Computed values

Task: estimate the r²SCAN+U result for Rb2NaMn3F12 in P-1.
Answer: modulus of rigidity 20 GPa and E 50 GPa

Q: What does r²SCAN give for CaAgP in P-62m?
A: The modulus of rigidity is 45 GPa and the E is 112 GPa.

Q: What does r²SCAN give for cubic CuNiLiGe in F-43m, #216?
A: The modulus of rigidity is 51 GPa and the E is 135 GPa.

Task: estimate the r²SCAN result for cubic Sn6CuPa2 in Fm-3m, #225.
Answer: modulus of rigidity 7 GPa and E 21 GPa

Task: estimate the r²SCAN+rVV10 result for α-VO5S.
Answer: modulus of rigidity 56 GPa and E 132 GPa

Experiment gives CrSi2 (P6422) a shear modulus of 153.3 GPa (single crystal) and a Young's modulus of 354.6 GPa (single crystal).
Task: estimate the GGA-PBE result for C40 CrSi2.
Answer: modulus of rigidity 157 GPa and E 372 GPa

Task: estimate the r²SCAN result for rhombohedral Co3Te8 in R-3, #148.
Answer: modulus of rigidity 43 GPa and E 103 GPa

Q: What does r²SCAN give for TiVAl6 in P4/mmm?
A: The modulus of rigidity is 106 GPa and the E is 247 GPa.

Task: estimate the r²SCAN result for I-type Ir2YbSi2.
Answer: modulus of rigidity 107 GPa and E 266 GPa

Task: estimate the GGA-PBE result for Tm3Ni7B2 in R-3m.
Answer: modulus of rigidity 67.8 GPa and E 175 GPa

Q: What does r²SCAN+rVV10 give for orthorhombic Cd3Tl2Se4 in Pnma, #62?
A: The modulus of rigidity is 13.1 GPa and the E is 34.6 GPa.

Q: What does GGA-PBE give for hexagonal AlNiCe in P-62m, #189?
A: The modulus of rigidity is 40.6 GPa and the E is 106 GPa.

Q: What does r²SCAN give for UFeNiSi2 in P4/nmm?
A: The modulus of rigidity is 86 GPa and the E is 218 GPa.

Q: What does r²SCAN+rVV10 give for BaCr2O3I in P21/m?
A: The modulus of rigidity is 31 GPa and the E is 75 GPa.

Task: estimate the r²SCAN result for cubic GaZnNd2 in Fm-3m, #225.
Answer: modulus of rigidity 31 GPa and E 80 GPa

Q: What does r²SCAN give for BaEu2(BO3)2 in Cm?
A: The modulus of rigidity is 34 GPa and the E is 91 GPa.

Task: estimate the r²SCAN result for Ba3Ti3O6(BO3)2 in P31m.
Answer: modulus of rigidity 48 GPa and E 128 GPa

Q: What does r²SCAN give for orthorhombic PbPtCa in Pnma, #62?
A: The modulus of rigidity is 20 GPa and the E is 56 GPa.

Q: What does r²SCAN give for YbMgSi in Pnma?
A: The modulus of rigidity is 44.3 GPa and the E is 106 GPa.

Q: What does r²SCAN give for tetragonal BeMgS2 in I-42d, #122?
A: The modulus of rigidity is 36 GPa and the E is 93 GPa.

Q: What does r²SCAN give for Li2ZnWO5 in P4/nmm?
A: The modulus of rigidity is 34.1 GPa and the E is 90 GPa.

Q: What does r²SCAN+rVV10 give for cubic RhScSe in F-43m, #216?
A: The modulus of rigidity is 40 GPa and the E is 109 GPa.

Task: estimate the r²SCAN result for trigonal Eu2H3Br in P-3m1, #164.
Answer: modulus of rigidity 26 GPa and E 66 GPa

Q: What does r²SCAN+rVV10 give for CsAlTi2O6 in C2/c?
A: The modulus of rigidity is 38.2 GPa and the E is 99.9 GPa.